crystal	space group	system	measured	theory	remark	result
niobium titanium nitride (NbTiN2)	P4/mmm	+2% biaxial strain in the (100) plane, other dimensions held	-	MS2	-	theoretical band gap 0.00 eV
cobalt iridium palladium silicide (Co2IrPd2Si5)	P4mm	at 9 GPa	-	DFT-PBEsol	-	volume 11.8 Å³ per atom
indium scandium oxide (InScO3)	R3c	-	-	WC	-	theoretical band gap 2.82 eV
intermetallic Ta2AuCu	Pmmm	-	-	MACE-MPA-0 (machine-learned potential)	-	volume 16.3 Å³ per atom
tin zinc oxide (SnZn6O7)	Imm2	-	-	DFT (LDA)	-	volume 12.1 Å³ per atom
tungsten sulfide (WS2)	P6_3/mmc	-0.5% biaxial strain in the (0001) plane	unstrained WS2 (2H, P63/mmc): band gap 1.4 eV (bulk, indirect)	GW (G₀W₀@LDA)	-	theoretical band gap 1.35 eV
titanium molybdenum iridium silicide (Ti2MoIrSi4)	Pm	-1.5% biaxial strain in the (001) plane	-	DFT-PBE	-	energy relative to the unstrained cell 4.433 meV/atom; mean in-plane stress, positive in tension -3.356 GPa
rock-salt LiCl	-	-	LiCl (Fm-3m): highest zone-centre phonon 201 cm⁻¹ (film, far-infrared transmission)	DFT-PBEsol	without LO-TO splitting	top optical phonon 206 cm⁻¹
praseodymium cobalt titanium oxide (Pr2CoTiO6)	Fm-3m	-	-	DFT-PBEsol	-	density of states at the Fermi level 2.008 states/eV per atom; largest spin moment on one atom 2.114 μB
GeSiO4	P21	-	-	HSE06@PBE	-	theoretical band gap 6.20 eV
KLaSn2O6	Amm2	-2% biaxial strain in the (010) plane	-	HSE06@PBE	-	theoretical smallest direct gap 3.540 eV
barium tin zirconium oxide (BaSnZr2O6)	Pmm2	-	-	WC	-	mean electron mass 0.73 electron masses
HfNbP2	P-6m2	+1.5% uniaxial strain along [1-100]	-	DFT-PBEsol	-	lattice constant a 3.628 Å; lattice constant c 11.88 Å; density 8.250 g/cm³; mean distance to the nearest neighbour 2.517 Å; shortest distance from P to its first shell of neighbours 2.461 Å; longest distance from P to its first shell of neighbours 2.665 Å
TaTe2	R-3m	+3% uniaxial strain along [11-20]	-	DFT (LDA)	without LO-TO splitting	top optical phonon 215 cm⁻¹
thortveitite-type Y2Si2O7	-	-	-	GW (G₀W₀@PBE)	-	theoretical smallest direct gap 6.950 eV
tantalum boride (TaB2)	P6_3/mmc	-	TaB2 (AlB2 type, P6/mmm): formation enthalpy -52 kcal/mol (298 K)	DFT-r2SCAN	doubtful: it includes the strain energy of another functional's geometry	energy of formation -0.69 eV per atom